Computed values

With PET-MAD-S 1.6 (machine-learned potential), we obtain for a zirconium dopant on a titanium site in B2 RuTi in No. 221 (1 in 16) a substitution energy of 0.54 eV.
With DFT-r2SCAN, we obtain for RuIrSi2 in P4/mmm a density of states within about 0.2 eV of the Fermi level of 0.594 states/eV per atom and a mean Fermi velocity of 3.805 10⁵ m/s.
Calculations on chalcopyrite lithium gallium diselenide(110) (4.2 Å film) with DFT-r2SCAN yield a mean distance to the nearest neighbour of 2.468 Å, a distance between the film's outermost nuclei of 2.427 Å and a shortest distance between two atoms of 2.431 Å.
With DFT-PBEsol, we obtain for MoN2Zr(11-20) in No. 187 (5.9 Å film) a mean distance to the nearest neighbour of 2.078 Å, a distance between the film's outermost nuclei of 4.593 Å and a shortest distance between two atoms of 1.988 Å.
Calculations on Co4Pd in No. 71 with DFT-PBE yield a net magnetic moment of 1.43 μB per atom.
Calculations on As2BaNi2(001) in No. 12 (7.9 Å film) with DFT-PBE yield a density of states within about 0.2 eV of the Fermi level of 0.535 states/eV per atom.
Calculations on ordered GeS1.75Se0.25 in No. 156 with PET-OMAD-S+D3(BJ) (machine-learned potential) yield a formation energy of -0.41 eV per atom.
With MACE-MPA-0 (machine-learned potential), we obtain for Pd3Si8Ti5 in No. 6 a bulk modulus of 127 GPa.
Calculations on MgZn3I8 in P-3m1 with rev-vdW-DF2 yield a volume of 32.5 Å³ per atom.
Calculations on a 2D slab of Se2SnZn in No. 160 (4 layers) with r2SCAN+D3(BJ) (remark: doubtful) yield an ionization potential of 6.42 eV.
With DFT-PBEsol, we obtain for a neutral carbon vacancy (4-fold site) in C2SiZr in No. 186 (32-atom cell) (remark: doubtful: the moment doesn't fit the electron count, so bands are partly filled on this k-mesh) a net spin moment of the cell of 0.561 μB and a largest spin moment on one atom of 0.043 μB.
Calculations on TiW(100) in No. 11 (10.9 Å film) with DFT (LDA) yield a work function of 3.83 eV.
With DFT-PBE, we obtain for an oxygen dopant on a nitrogen site in CNTaTi in No. 160 (25% O) a density of states within about 0.4 eV of the Fermi level of 0.320 states/eV per atom.
With DFT-PBEsol, we obtain for neutral germanium on the tin site in ordered Sn0.5Ge0.5 in No. 186 (36-atom cell, Ge-rich) a formation energy of 0.20 eV.
With HSE06@PBE, we obtain for ordered Mg0.25Zn0.75O(010) in No. 8 (6.5 Å film) a calculated band gap of 3.56 eV. In experiments on Mg0.25Zn0.75O (alloy, wurtzite, P63mc), the band gap is 3.8 eV (film, 300 K, optical absorption).
Calculations on CoNiSi4 in P4/mmm with DFT-PBE (remark: doubtful: it includes the strain energy of another functional's geometry) yield a formation energy of -0.43 eV per atom.